Rb2AgCl3 (Pnma): theory against experiment

Bulk modulus
- calculated, r2SCAN+rVV10: 21 GPa
- expt.: 19.5 GPa (single crystal, 293 K, single-crystal X-ray diffraction in a diamond anvil cell)